With PBE+rVV10L, we obtain for wurtzite BP ((11-20) biaxial strain, ε = +2.4%) (remark: doubtful) an average electron effective mass of 0.36 m_e. Experimentally, unstrained BP (zincblende, F-43m) has an electron mass of 0.67 m_e (300 K).
Calculations on PdIn (space group Pm-3m) with DFT (PBE) yield an atomic volume of 18.1 Å^3/atom.
With PET-MAD-S 1.6 (machine-learned potential), we obtain for MoRu<sub>2</sub> (space group I4/mmm) a heat of formation of 0.12 eV atom⁻¹.
With r2SCAN meta-GGA, we obtain for AlAg (space group P4/mmm) an atomic volume of 16.5 Å^3/atom. As measured, AlAg (R-3m) has a volume of 17.18 Å³/atom (diffraction).
Calculations on Ca<sub>2</sub>N (space group R-3m) (under an applied pressure of 3 GPa) with DFT (PBE) yield an in-plane ρ<sub>0</sub> × λ (⊥ c) of 20.98 10⁻¹⁶ Ω m² and a c-axis resistivity scaling figure of merit (ρ<sub>0λ</sub>) of 178.7 10⁻¹⁶ Ω m².
With DFT-LDA, we obtain for fcc Ir ((001) biaxial strain, ε = +1.5%) an in-plane ρ<sub>0</sub> × λ (⊥ c) of 3.603 10⁻¹⁶ Ω m², a c-axis resistivity scaling figure of merit (ρ<sub>0λ</sub>) of 3.823 10⁻¹⁶ Ω m², an E<sub>strained</sub> − E<sub>unstrained</sub> of 12.77 meV/atom and a direction-averaged in-plane stress σ<sub>ip</sub> (positive for tension) of 9.784 GPa.
With DFT (PBEsol), we obtain for CoAgAl<sub>3</sub> (space group P3m1) a heat of formation of -0.31 eV atom⁻¹.
With r2SCAN meta-GGA, we obtain for Hg<sub>2</sub>S (space group Pn-3m) an atomic volume of 37.1 Å^3/atom.
With PET-OMat-S (machine-learned potential), we obtain for löllingite-type RuAs<sub>2</sub> ((100) biaxial strain, ε = -0.75%) an orientation-averaged phonon thermal conductivity at room temperature of 28.73 W m⁻¹ K⁻¹ and a lattice thermal conductivity (κ<sub>xx</sub> + κ<sub>yy</sub> + κ<sub>zz</sub>)/3 at room temperature with one isotope per element of 30.47 W m⁻¹ K⁻¹. Experiment gives unstrained RuAs2 (Pnnm) a thermal conductivity of 16 W/(m K) (polycrystal, 295 K, laser flash).
With DFT (PBEsol), we obtain for fluorite-type LuH<sub>2</sub> (space group Fm-3m) a DOS near E<sub>F</sub> (about ±0.2 eV) of 0.192 states/eV per atom, an average Fermi velocity of 7.193 10⁵ m/s and a stiffness matrix element C44 of 81.71 GPa.
Calculations on L12 PdPt<sub>3</sub> with DFT (PBE) yield a bulk elastic modulus of 231 GPa.
With WC, we obtain for AlBN2 (space group P-4m2) a calculated E<sub>g</sub>^dir of 2.929 eV.
Calculations on GaAl<sub>3</sub>N<sub>4</sub> (space group P3m1) with GW (G0W0 from PBE) yield a calculated E<sub>g</sub>^dir of 4.836 eV. Measurements on Al0.75Ga0.25N (alloy, wurtzite, P63mc) find a band gap of 5.25 eV (film, 300 K, deep-UV photoluminescence).
With DFT (PBEsol), we obtain for zinc-blende AlSb (under an applied pressure of 0.5 GPa) a lattice constant a of 6.137 Å, a density ρ of 4.275 g/cc, an average nearest-neighbor distance of 2.657 Å, a smallest first-neighbour distance of aluminum of 2.657 Å, a maximum first-shell bond length around aluminum of 2.657 Å and a ΔV/V of -0.897 %. In the lab, AlSb (F-43m) at ambient pressure shows a density of 4218 kg/m³ (298 K). In the lab, AlSb (zincblende, F-43m) at ambient pressure shows a = 6.136 Å (298 K).
With PBEsol+SOC, we obtain for Zr<sub>3</sub>CN<sub>2</sub> (space group P-3m1) a heat of formation of -1.63 eV atom⁻¹.
Calculations on wurtzite InAs (space group P6<sub>3</sub>mc) with DFT (PBEsol) (remark: without LO-TO splitting) yield a maximum zone-center phonon frequency (no LO-TO splitting) of 211 cm-1. Measurements on InAs (P63mc) find a highest zone-centre phonon of 217.2 cm⁻¹ (nanostructure, 78 K, Raman scattering).
With MACE-MPA-0 (machine-learned potential), we obtain for InBP<sub>2</sub> (space group R-3m) an atomic volume of 16.8 Å^3/atom.
With DFT (PBEsol), we obtain for Cu (space group Fm-3m) (at 4.5 GPa) a DOS near E<sub>F</sub> (about ±0.2 eV) of 0.295 states/eV per atom, an average Fermi velocity of 10.93 10⁵ m/s, an isotropically averaged Drude plasma energy of 9.175 eV and a direction-averaged resistivity scaling figure of merit (ρ<sub>0λ</sub>) of 6.417 10⁻¹⁶ Ω m². Experimentally, Cu (Fm-3m) at ambient pressure has a plasma energy of 8.88 eV (Drude fit to measured dielectric function).
Calculations on TlInS2 (space group I4/mcm) with DFT-LDA yield a calculated bandgap energy of 0.60 eV. In experiments on TlInS2 (layered, C2/c), the band gap is 2.28 eV (fundamental absorption edge).
With MACE-MPA-0 (machine-learned potential), we obtain for Ru<sub>3</sub>Rh (space group Pm-3m) a Voigt–Reuss–Hill shear modulus of 204.2 GPa, a modulus of elasticity (Hill average) of 508.0 GPa, an ω<sub>max</sub>(Γ) of the simulation cell of 156.9 cm-1, a ΔE<sub>mix</sub> vs. Fm-3m Rh and Fm-3m Ru of 4.325 meV/atom, a Hill-averaged Poisson ratio of 0.244 and a longitudinal wave velocity of the polycrystalline aggregate of 7.088 km s⁻¹.
With DFT (PBEsol), we obtain for zinc-blende AlP ((001) biaxial strain, ε = +1.5%) (remark: without LO-TO splitting) a maximum zone-center phonon frequency (no LO-TO splitting) of 430 cm-1. Experiment gives unstrained AlP (F-43m) a zone-centre TO phonon of 54.6 meV (300 K).
With HSE06@PBE, we obtain for rhombohedral LaAlO3 (space group R-3c) (at 4 GPa) a calculated bandgap energy of 5.87 eV. Measurements on LaAlO3 (perovskite, R-3c) at ambient pressure find a band gap of 5.6 eV.
With PET-OMat-S (machine-learned potential), we obtain for PdCuSn<sub>2</sub> (space group P-3m1) a bulk elastic modulus of 87 GPa.
Calculations on CoCuAl<sub>3</sub> (space group P3m1) with DFT (PBEsol) yield an atomic volume of 13.8 Å^3/atom.
Calculations on LiScS<sub>2</sub> (space group R-3m) with DFT (PBEsol) yield a heat of formation of -1.85 eV atom⁻¹.
Calculations on epsilon-TiH<sub>2</sub> (space group I4/mmm) with DFT (PBEsol) yield a DOS near E<sub>F</sub> (about ±0.2 eV) of 0.379 states/eV per atom, an average Fermi velocity of 2.498 10⁵ m/s, a Voigt–Reuss–Hill shear modulus of 25.68 GPa, a modulus of elasticity (Hill average) of 72.92 GPa, a stiffness matrix element C11 of 235.2 GPa and a stiffness matrix element C12 of 111.8 GPa.
Calculations on HfZrNb<sub>2</sub>N<sub>4</sub> (space group P-6m2) with DFT (PBEsol) yield a bulk resistivity at room temperature of 26.4 μΩ·cm.
Calculations on B2NAs (space group P-4m2) with DFT (PBEsol) yield an atomic volume of 9.5 Å^3/atom.
With revTPSS, we obtain for rock-salt ScBi (space group Fm-3m) a DOS near E<sub>F</sub> (about ±0.2 eV) of 0.193 states/eV per atom, an average Fermi velocity of 6.601 10⁵ m/s, a Voigt–Reuss–Hill shear modulus of 33.18 GPa, a modulus of elasticity (Hill average) of 84.71 GPa, a stiffness matrix element C11 of 150.6 GPa and a stiffness matrix element C12 of 19.44 GPa.
With DFT (PBEsol), we obtain for TiWAl<sub>2</sub> (space group P4/mmm) a c-axis resistivity scaling figure of merit (ρ<sub>0λ</sub>) of 9.834 10⁻¹⁶ Ω m².
Calculations on fcc Au (under an applied pressure of 1.5 GPa) with PET-OMAD-S (machine-learned potential) yield an atomic volume of 16.8 Å^3/atom. As measured, Au (Fm-3m) at ambient pressure has a volume of 16.96 Å³/atom (diffraction).
Calculations on rock-salt CaSe ((001) biaxial strain, ε = +2.4%) with GW (G0W0 from PBE) yield a calculated E<sub>g</sub>^dir of 4.551 eV. When unstrained CaSe (Fm-3m) is measured, the smallest direct gap is 4.9 eV.